Simulation summary

| crystal | space group | case | method | remark | result | experiment |
|---|---|---|---|---|---|---|
| MgLaScO4 | I4mm | 1 + 1 superlattice | PBEsol | - | mean electron mass 0.63 electron masses | - |
| Ta3AsP2 | Imm2 | - | r²SCAN | - | density of states within about 0.4 eV of the Fermi level 0.167 states/eV per atom | - |
| HfCl4 | P2/c | - | MACE-MPA-0+D3(BJ) (machine-learned potential) | - | volume 27.8 Å³ per atom | volume = 27.35 Å³/atom (diffraction) |
| Ga2AlBP4 | Pm | - | RPBE | doubtful | mean electron mass 0.22 electron masses | - |
| InGaNAs | Pm | 1 + 1 superlattice | LDA | - | density of states within about 0.4 eV of the Fermi level 0.170 states/eV per atom | - |
| ZnSiO3 | C2/m | - | revPBE | - | calculated band gap 2.68 eV | - |
| ScVSi2 | Pmn21 | - | PET-OMAD-S (machine-learned potential) | - | energy of formation -0.66 eV per atom | - |
| AuCuSn2 | Pmma | - | PET-MAD-S 1.6 (machine-learned potential) | - | energy of formation -0.03 eV per atom | - |
| Ag2CuIn | Pmm2 | - | r²SCAN | - | volume 17.1 Å³ per atom | - |
| BaSrMn2O6 | P-6m2 | (1,1) superlattice | LDA | doubtful: it includes the strain energy of another functional's geometry | energy of formation -2.67 eV per atom | - |
| GaTe | - | sheet, parallel-stacked bilayer, Te on top of Te | r²SCAN | - | calculated smallest direct gap 1.955 eV | - |
| GeSe | - | sheet, 2L, parallel, top-layer Ge over bottom-layer Se | HSE06@PBE | - | calculated band gap 2.23 eV | - |
| ordered CaTe0.5Se0.5 | P4/mmm | (1,1) superlattice | PBEsol | - | volume 28.4 Å³ per atom | - |
| ScVAl2Sb2 | F222 | - | PBEsol | - | energy of formation -0.21 eV per atom | - |
| TaVC2 | P-6m2 | - | SevenNet-l3i5 (machine-learned potential) | - | elastic constant C44 59.63 GPa; highest zone-centre vibration of the computed cell 687.3 cm⁻¹ | - |
| InGaSeTe | - | sheet, two monolayers stacked with a 180° twist, selenium above indium | HSE06@PBE | doubtful | electron affinity 4.34 eV | - |